First-principles data

orthorhombic ordered AlP0.4Sb0.6 in No. 44 | TASK | calculated smallest direct gap: 1.187 eV
rhombohedral InScZnO4 in No. 160, ε_biax = +1% in the (0001) plane | WC | calculated smallest direct gap: 1.757 eV
rhombohedral Sr2NCl in No. 166, in the unit cell of Ca2NCl | DFT-r2SCAN | calculated smallest direct gap: 1.687 eV
X2-Sc2SiO5 in No. 15, ε_biax = +1.5% in the (001) plane | evGW0@r2SCAN | calculated smallest direct gap: 7.484 eV
monoclinic RbSeO2F in No. 11, ε_biax = -0.8% in the (001) plane | WC | calculated smallest direct gap: 3.628 eV
trigonal ZnCd5S2Te4 in No. 156 | DFT-HSE06 | calculated smallest direct gap: 1.061 eV | hole mass (harmonic mean over directions): 0.319 m_e
C6F8O4 in P-1, at 3 GPa | DD-r2SCANH | calculated smallest direct gap: 7.093 eV
rhombohedral ordered Cd0.5Hg0.5S in No. 160, ε_biax = -0.75% in the (10-10) plane | DFT-HSE06 | calculated smallest direct gap: 1.071 eV | energy relative to the unstrained cell: 0.751 meV/atom | mean in-plane stress, positive in tension: -0.619 GPa
rhombohedral CSi5 in No. 155, ε_biax = +0.5% in the (0001) plane | DFT-r2SCAN | calculated smallest direct gap: 1.103 eV
cubic WO3 in No. 221 | DFT-HSE06 | calculated smallest direct gap: 2.815 eV [measured: WO3 (P21/c): smallest direct gap = 3.5 eV (direct optical gap, photoelectrochemical)]
triclinic C6H16Cu2N2O12 in No. 2 | DD-RSH-CAM | calculated smallest direct gap: 1.514 eV
Sr2La2ZnW2O12 in R-3m | DFT-r2SCAN | calculated smallest direct gap: 3.254 eV
LiNbO3-type ZnGeO3, at 3 GPa | SCAN | calculated smallest direct gap: 2.438 eV
orthorhombic ordered Ba0.25Ca0.75O in No. 65 | DD-RSH-CAM | calculated smallest direct gap: 5.792 eV
InGaN2 in P-3m1, on the lattice of InAlN2 | DFT-r2SCAN | calculated smallest direct gap: 1.324 eV [measured: In0.5Ga0.5N (alloy, wurtzite, P63mc): band gap = 1.75 eV (film, 295 K, optical absorption)]
triclinic Zn4Si3GeO12 in No. 2, at 2.5 GPa | DSH | calculated smallest direct gap: 6.614 eV
monoclinic Ti3Ni3PtSb4 in No. 8, in the unit cell of Ti3Ni3PtBi4 | DFT-HSE06 | calculated smallest direct gap: 1.150 eV
rhombohedral Cd2Zn3SSe4 in No. 160 | DFT-r2SCAN | calculated smallest direct gap: 1.319 eV
tetragonal KIF in No. 139 | DFT-PBEsol | calculated smallest direct gap: 1.309 eV
monoclinic Ba2Ge2AsP3 in No. 5, [001] axis strained uniaxially by +1.6% | DFT-HSE06 | calculated smallest direct gap: 1.369 eV | energy relative to the unstrained cell: 1.620 meV/atom | uniaxial stress, positive in tension: 1.247 GPa
trigonal ordered Mg0.5Hg0.5S in No. 156 | evGW0@r2SCAN | calculated smallest direct gap: 1.987 eV
cubic BaSrAgBi in No. 216, ε_biax = +1% in the (111) plane | DFT-HSE06 | calculated smallest direct gap: 0.579 eV | energy relative to the unstrained cell: 1.054 meV/atom | mean in-plane stress, positive in tension: 0.540 GPa
RbCuC2 in P42/mmc | DFT-PBEsol | calculated smallest direct gap: 1.808 eV
GeO2 in P21/c | DFT-HSE06 | calculated smallest direct gap: 5.020 eV [measured: GeO2 (rutile, P42/mnm): band gap = 4.68 eV (10 K, optical absorption)]